Sb14Te13S8 (R-3, rhombohedral) | r²SCAN+rVV10 | bulk modulus K: 25 GPa
BiSbO4 (P21/c) | r2SCAN | theoretical E_gap: 2.55 eV
iron disilicide (P6222, hexagonal), NM calculation | r²SCAN+rVV10 | atomic volume: 11.2 A^3/atom [experiment: FeSi2 (P4/mmm): volume 12.88 Å³/atom (diffraction)]
Fe4Nd2Ba2O11 (Cmmm, orthorhombic) | r²SCAN+U | atomic volume: 12.8 A^3/atom [experiment: Fe4Nd2Ba2O11 (Pmna): volume 12.74 Å³/atom (diffraction)]
(110)-oriented ordered Cd0.75Zn0.25Te surface (I-42m, tetragonal) | band alignment (HSE06, as a correction to r²SCAN+rVV10) | CBM energy above the H⁺/H₂ level at pH 7 (HSE06): 0.17 eV | E(O₂/H₂O) − E_V (HSE06, pH 7): 0.43 eV | limiting overpotential available for splitting neutral water on the most stable crystal face at the HSE06 level: 0.17 eV
Na2CdGe2Se6 (Cc) | r²SCAN+rVV10 | atomic volume: 27.1 A^3/atom [experiment: volume 27.11 Å³/atom (296 K, diffraction)]
AlLa3Te6 (Cmc21, orthorhombic) | r2SCAN | theoretical E_gap: 1.56 eV
HgCu2SiTeS3 (Cm, monoclinic) | HSE06 | theoretical E_gap: 1.21 eV